HSE06@PBE run on WMoTe4 (P-6m2), -0.8% biaxial strain in the (0001) plane finished: calculated minimum direct band gap = 1.540 eV
HSE06@PBE run on MoSeTe, free-standing 2D crystal, +2.4% in-plane uniaxial strain perpendicular to the shortest lattice vector finished: calculated minimum direct band gap = 1.499 eV
HSE03 run on ordered Mg₀.₅Zn₀.₅Br₂, free-standing 2D crystal finished: calculated minimum direct band gap = 4.821 eV
DFT (PBE) run on KTlSnF₆ (#156) finished: calculated minimum direct band gap = 4.801 eV
hybrid DFT (HSE06) run on NaLi₂Bi₃S₆ (#12), under biaxial strain of +3% in the (010) plane, other dimensions fixed finished: calculated minimum direct band gap = 2.171 eV
DFT (PBEsol) run on ordered Ga₀.₅Al₁.₅O₃ (#8) finished: calculated minimum direct band gap = 3.794 eV [experiment: Ga0.5Al1.5O3 (alloy, R-3c): band gap = 7.88 eV (film, XPS energy-loss onset)]
DFT (PBEsol) run on ScBiFe₂O₆ (#146), antiferromagnetic order between adjacent (0001) planes (remark: doubtful) finished: calculated minimum direct band gap = 0.885 eV
HSEsol run on NbW₂ReTe₈ (#25) finished: calculated minimum direct band gap = 1.000 eV
PBE0@PBE run on In2SeS, sheet finished: calculated minimum direct band gap = 2.933 eV
rev-vdW-DF2 run on SrSnS₃ (#160) finished: calculated minimum direct band gap = 0.573 eV
SCAN run on PbPS₃, free-standing 2D crystal, at the lattice parameters of SnPS₃ finished: calculated minimum direct band gap = 2.514 eV
WC run on AuCl, sheet, +0.5% biaxial strain in its plane finished: calculated minimum direct band gap = 2.237 eV
GW (G₀W₀@PBE) run on Ga₂YBN₄ (#156) finished: calculated minimum direct band gap = 2.421 eV
AM05 run on Cs2AgSbBr6 double perovskite (Fm-3m), -2% biaxial strain in the (001) plane finished: calculated minimum direct band gap = 1.836 eV
HSE06@PBE run on PbBrI (#160), under biaxial strain of +2.4% in the (0001) plane, other dimensions fixed finished: calculated minimum direct band gap = 3.174 eV
SCAN run on HfZrO4 (Cmmm), at 4 GPa finished: calculated minimum direct band gap = 4.252 eV
DFT (PBE) run on ordered Ba₀.₅Ca₀.₅HfO₃ (#25), at the lattice parameters of BaCaTi₂O₆ finished: calculated minimum direct band gap = 4.685 eV
HSE06@PBE run on ordered Mg₀.₂₅Cd₀.₂₅Zn₀.₅Se (#38) finished: calculated minimum direct band gap = 2.202 eV
HSEsol run on YLuSi2O7 (C2) finished: calculated minimum direct band gap = 6.330 eV
DFT (r2SCAN) run on PbZnSnSe₄ (#82), under uniaxial strain of -1% in the [001] direction finished: calculated minimum direct band gap = 1.455 eV
revPBE run on wurtzite CuCl (#186), +1% equibiaxial strain in (0001) finished: calculated minimum direct band gap = 0.568 eV [experiment: unstrained CuCl (F-43m): band gap = 3.4 eV]
HSE06@PBE run on ordered Si₀.₅Ge₀.₅ (#51) finished: calculated minimum direct band gap = 1.169 eV
hybrid DFT (HSE06) run on TiSiO4 (Pmma) finished: calculated minimum direct band gap = 4.948 eV
HSE06@PBE run on ordered Ga₀.₂₅Al₀.₇₅As (#38), under uniaxial strain of +1.5% in the [100] direction finished: calculated minimum direct band gap = 1.763 eV [experiment: unstrained Ga0.25Al0.75As (alloy, F-43m): smallest direct gap = 2.42 eV (300 K, Schottky barrier photoresponse)]
HSE03 run on ordered Sn₀.₂₅Si₀.₇₅O₂ (#5), at the lattice parameters of GeSi₃O₈ finished: calculated minimum direct band gap = 5.005 eV
DFT (PBE) run on ordered NaBiS₁.₅Se₀.₅ (#44) finished: calculated minimum direct band gap = 0.941 eV
DFT (r2SCAN) run on Sc3GaO6 (R3), -1.5% biaxial strain in the (11-20) plane finished: calculated minimum direct band gap = 4.986 eV
B3LYP run on ordered Sc₀.₂₅Ga₀.₂₅Al₀.₅N (#156) finished: calculated minimum direct band gap = 4.489 eV
DFT (PBEsol) run on SrCaC2O6 (Pmc21), +2.25% biaxial strain in the (001) plane finished: calculated minimum direct band gap = 4.796 eV
DFT (r2SCAN) run on ordered SnZr₀.₅Ti₀.₅O₂S (#107) finished: calculated minimum direct band gap = 1.272 eV
PBE+D3(BJ) run on I-AuBr (#141) finished: calculated minimum direct band gap = 1.744 eV
GW (G₀W₀@PBE) run on rhombohedral BaTiO3 (R3m), +3% biaxial strain in the (0001) plane, other dimensions held finished: calculated minimum direct band gap = 5.117 eV [experiment: unstrained BaTiO3 (tetragonal, P4mm): smallest direct gap = 3.05 eV (single crystal, 298 K, from k^2 extrapolation, optical absorption edge)]